LDA predicts that WRe3Se2Te6 in P3m1, No. 156 has a DOS within ~0.4 eV of E_F of 0.671 states/eV per atom. PBE gives zinc telluride (ZnTe) in F-43m, No. 216 (uniaxial [001] strain of +1.6%) (remark: without LO-TO splitting) a highest-frequency Γ mode without LO–TO splitting of 168 cm^-1. Experimentally, unstrained ZnTe (F-43m) has a highest zone-centre phonon of 176.8 cm⁻¹ (inelastic neutron scattering at room temperature). PBE gives Li2Ge2O5 in Ccc2 (remark: doubtful) a hole conductivity effective mass (directional harmonic mean) of 3.211 m₀. SevenNet-0 (machine-learned potential) predicts that Ni8In3Bi in P-6m2 has a min. optical phonon freq. at Γ (imag. as negative) of -42.31 cm^-1. PBE gives Ni6MgAlC2 in P4/mmm, No. 123 (pressure: 5 GPa) a unit cell dimension a of 3.759 Å, a unit-cell edge length c of 7.545 Å, a density of 6.658 g cm⁻³, a ⟨d_NN⟩ of 2.025 Å, a distance from aluminum to the closest atom in its first coordination shell of 2.565 Å and a longest Al–neighbour distance in the first coordination sphere of 2.658 Å. PBEsol gives RbLaAu4O8 in I-4, No. 82 (biaxially strained by -2.4% in the (001) plane) a computed bandgap energy of 1.39 eV. PBE+D4 predicts that KLiSe in P4/nmm, No. 129 (uniaxial [100] strain of +1.6%) has a static k value of 8.5. PET-MAD-S 1.6+D3(BJ) (machine-learned potential) predicts that Zr2SiGeO8 in Pmmm, No. 47 (biaxially strained by -0.5% in the (010) plane) has a cell volume per atom of 10.7 Å3/atom. PBEsol gives Co2NiSi6 in P-3m1 (at 16 GPa) a DOS within ~0.2 eV of E_F of 0.203 states/eV per atom. SevenNet-l3i5 (machine-learned potential) gives Sr2HfNbO6 in I4/m, No. 87 (remark: without LO-TO splitting) a highest-frequency Γ mode without LO–TO splitting of 772 cm^-1. LDA predicts that a 2D sheet of Zr4Se3S3Te2 (remark: doubtful) has a work function of 5.55 eV. SevenNet-l3i5 (machine-learned potential) predicts that HgZnSe2 in P3m1, No. 156 (uniaxial [0001] strain of -1%) has a strain energy per atom of 0.590 meV/atom and a stress along the uniaxial loading direction (positive for tension) of -0.691 GPa. LDA (VWN) gives CaF2-type cobalt disilicide a DOS within ~0.2 eV of E_F of 0.351 states/eV per atom and an average Fermi velocity of 7.383 10⁵ m/s. SevenNet-0 (machine-learned potential) predicts that EuZrS2F2 in P4mm, No. 99 (remark: without LO-TO splitting) has a highest-frequency Γ mode without LO–TO splitting of 348 cm^-1. r2SCAN+D3(BJ) gives a 2D sheet of arsenic telluride (As2Te3) a valence band maximum below the vacuum level of 4.82 eV. PBE+U gives KV4O9 in Pmn2_1, No. 31 a ΔH_f of -2.43 eV/atom. r²SCAN predicts that BeHg3Zn2Se6 in Cm, No. 8 has an average distance from the Se site to its first coordination shell of 2.526 Å. SevenNet-0 (machine-learned potential) predicts that RhCoCuNi in C2, No. 5 has a bulk modulus B_0 of 204 GPa. PET-OMAD-S (machine-learned potential) predicts that Hf3CN2 in C2/m, No. 12 (remark: without LO-TO splitting) has a highest-frequency Γ mode without LO–TO splitting of 635 cm^-1. rSCAN gives Co2MoVP4 in P-6m2, No. 187 (uniaxial [0001] strain of -1.5%) a DOS within ~0.2 eV of E_F of 0.428 states/eV per atom. PBEsol gives simple cubic arsenic a cell volume per atom of 19.5 Å3/atom. Measurements on As (R-3m) find a volume of 21.52 Å³/atom (299 K, diffraction). PBE predicts that CuInF4 in R-3m, No. 166 (remark: doubtful) has a DOS within ~0.2 eV of E_F of 0.354 states/eV per atom and a spin polarisation of the electronic states near the Fermi level of -71.29 %. LDA predicts that GaAl3O6 in R-3, No. 148 has a cell volume per atom of 9.1 Å3/atom. MACE-MPA-0 (machine-learned potential) gives cubic antiperovskite Ca3SnO a cell volume per atom of 23.1 Å3/atom. Measurements on Ca3SnO (Pm-3m) find a volume of 22.59 Å³/atom (diffraction). r²SCAN predicts that ZrCuSiAs in P4/nmm, No. 129 (biaxially strained by -2% in the (001) plane) has a cell volume per atom of 15.8 Å3/atom. LDA predicts that Hf2Co12P7 in P-6 (spins ferromagnetic) has a net magnetic moment μ of 0.16 Bohr magnetons per atom. PBEsol gives Li8S3O in Pm-3m, No. 221 (biaxially strained by +1.5% in the (001) plane) a cell volume per atom of 13.6 Å3/atom. vdW-DF2 predicts that beta-tin monosulfide in Cmcm, No. 63 has a cell volume per atom of 29.7 Å3/atom. Measurements on SnS (Pnma) find a volume of 24.31 Å³/atom (diffraction). vdW-DF-C09 gives A-lanthanum oxide a VRH shear modulus G of 52.42 GPa, an E_VRH of 138.6 GPa, an elastic stiffness constant C11 of 226.8 GPa, an elastic stiffness constant C12 of 130.7 GPa and an elastic stiffness constant C13 of 91.95 GPa. PBE predicts that a sheet of TaMoSe4 (+1.5% uniaxial strain in its plane, at right angles to a shortest lattice vector) has a DOS within ~0.2 eV of E_F of 0.557 states/eV per atom, a strain energy per atom of 2.274 meV/atom and an in-plane uniaxial stress (+ tensile, − compressive) of 1.387 N/m. rev-vdW-DF2 gives TaWMo2N2 in P21/m (+3% uniaxial strain along [100]) a DOS within ~0.4 eV of E_F of 0.330 states/eV per atom. PBEsol gives Sn4S7Te in R3m, No. 160 (biaxially strained by +2% in the (0001) plane) a cell volume per atom of 25.0 Å3/atom.